DFT results

At the r²SCAN level, AlBiO6Sr2 (Fm-3m) (at 9 GPa) shows a conduction-band effective mass of 0.25 mₑ. At the rev-vdW-DF2 level, CdGeO4Sn2 (Cm) shows a conduction-band effective mass of 0.90 mₑ. According to rVV10, F6Ge2NbSc (Amm2) has a density of 4.370 g/cm3, a mean nearest-neighbour distance of 2.173 Å, a cell parameter a of 6.481 Å, a b of 2.908 Å, a c lattice constant of 16.02 Å and an average nearest-neighbor distance at the 2-coordinate Ge site of 2.472 Å. At the r²SCAN+rVV10 level, PbSb2O6-type NiO6Sb2 shows a frequency of the lowest Γ-point optical mode (negative values denote imaginary frequencies) of 110.2 cm⁻¹. At the PBEsol level, GeMoTi (P3m1) shows an average volume per atom of 16 Å^3/atom. Measurements on MoS2 (P63/mmc) at ambient pressure find a Young's modulus of 200 GPa (bulk, approximate), a C11 of 238 GPa and a C13 of 23 GPa. According to LDA, 2H-MoS2 (at 1 GPa) has an arithmetic mean of the Voigt and Reuss shear moduli of 53.75 GPa, a VRH Young's modulus of 131.4 GPa, a C11 of 260.0 GPa, a C12 of 67.17 GPa and a C13 of 19.35 GPa. According to PET-OMat-S (machine-learned potential), Co2LiO4 (Imma) (remark: not the ground state) has an average volume per atom of 9 Å^3/atom. According to MACE-MPA-0 (machine-learned potential), Ta2W2Mo (Fmm2) (-2.4% uniaxial strain along [001], other dimensions held) has an E_strain of 13.21 meV atom⁻¹ and a uniaxial normal stress (compression negative) of -10.90 GPa. According to PBE, ordered Mg0.5Cd0.5S0.5Te0.5 (R3m) has a frequency of the lowest Γ-point optical mode (negative values denote imaginary frequencies) of 53.12 cm⁻¹. At the MACE-MPA-0 (machine-learned potential) level, ordered InGa0.5Al0.5S3 (Cm) (remark: without LO-TO splitting) shows a highest Γ-point phonon frequency of 353 cm⁻¹. According to RPBE, BiF4K (Cmmm) (remark: without LO-TO splitting) has a highest Γ-point phonon frequency of 438 cm⁻¹. According to PBEsol, ordered Sn0.5Si0.5O2 (F-43m) has a frequency of the lowest Γ-point optical mode (negative values denote imaginary frequencies) of -122.2 cm⁻¹. According to PBEsol, AuPd3Sn2 (P-3m1) (-2% uniaxial strain along [1-100]) has a density of electronic states g(E) within roughly 0.2 eV on either side of the Fermi level of 0.342 states/eV per atom, an E_strain of 1.857 meV atom⁻¹ and a uniaxial normal stress (compression negative) of -1.875 GPa. At the PBEsol level, Ga2InLuO6 (Cm) (remark: doubtful) shows a formation energy from the elements of -2.2 eV per atom. At the PET-OMat-S (machine-learned potential) level, Sn5S2Se2Te (R-3m) shows a C44 of 38.79 GPa. At the SevenNet-l3i5 (machine-learned potential) level, B2FeNi (Imma) (+1.5% biaxial strain in the (001) plane) shows an average volume per atom of 8 Å^3/atom. According to PBE, ordered Ta0.5Nb0.5P (Imm2) (+1.5% uniaxial strain along [010]) has an E_strain of 2.716 meV atom⁻¹ and a uniaxial normal stress (compression negative) of 3.502 GPa. At the PET-OMat-S (machine-learned potential) level, C4Si2TaW (P3m1) shows a frequency of the lowest Γ-point optical mode (negative values denote imaginary frequencies) of 72.04 cm⁻¹. At the rev-vdW-DF2 level, S2SnZn (P4mm) shows a formation energy from the elements of -0.4 eV per atom. According to r²SCAN, Hf3N7Zr4 (C2/m) (+3% biaxial strain in the (001) plane) has a maximum first-shell bond length around hafnium of 2.310 Å and an out-of-plane strain ε_⊥ for the (001) orientation of -2.057 %. According to r²SCAN, ordered CrSe0.5Te0.5 (P4mm) (on the lattice of Mn2SeTe) has a density of electronic states g(E) within roughly 0.2 eV on either side of the Fermi level of 0.500 states/eV per atom, a mean Fermi speed of 2.988 10⁵ m/s, a spin polarisation near the Fermi level of 59.36 % and a largest atomic spin magnetic moment of 0.397 Bohr magnetons. At the PBEsol level, Pd2CuSn (Pmm2) shows a density of electronic states g(E) within roughly 0.2 eV on either side of the Fermi level of 0.406 states/eV per atom. At the LDA level, HfSc2Fe (P4/mmm) (on the lattice of HfTi2Fe) shows a mean nearest-neighbour distance of 2.614 Å and an average nearest-neighbor distance at the 13-coordinate Sc site of 2.795 Å. According to r²SCAN, AlO6ScY2 (P-6m2) has a conduction-band effective mass of 0.88 mₑ. At the PBE level, CdPb3SSe3 (R3m) (-1% biaxial strain in the (0001) plane) shows a theoretical band gap of 0.4 eV. At the SCAN level, beta-quartz O2Si (-1% biaxial strain in the (10-10) plane) shows an E_strain of 2.041 meV atom⁻¹ and an average in-plane stress (tensile positive) of -2.243 GPa. According to PBEsol, Ru2PtNi (Pmmm) has an average volume per atom of 13 Å^3/atom. Experiment gives OZn (P63mc) a highest zone-centre phonon of 552 cm⁻¹ (the silent B1 mode, at 10 K, by inelastic neutron scattering, on a single crystal). According to PET-MAD-S 1.6 (machine-learned potential), OZn (F-43m) (+2% biaxial strain in the (111) plane, other dimensions held) (remark: without LO-TO splitting) has a highest Γ-point phonon frequency of 362 cm⁻¹. According to PBEsol, Pd2TiZn (P4/mmm) (+1% biaxial strain in the (001) plane) has a cell parameter a of 3.252 Å, a c lattice constant of 5.565 Å, a density of 9.201 g/cm3, a mean nearest-neighbour distance of 2.687 Å, a shortest center-to-vertex distance in the Zn coordination polyhedron of 2.686 Å and a maximum first-shell bond length around zinc of 2.783 Å. According to PET-MAD-S 1.6 (machine-learned potential), ordered CdS0.5Se0.5 (R-3m) (remark: without LO-TO splitting) has a highest Γ-point phonon frequency of 227 cm⁻¹. At the PBEsol0 level, TiSiO4 (P2) shows a theoretical E_g^dir of 6.279 eV. At the optB88-vdW level, InMn2O6Sc (P-3m1) (spins ferromagnetic) shows a magnetic moment of 0.7 μB/atom.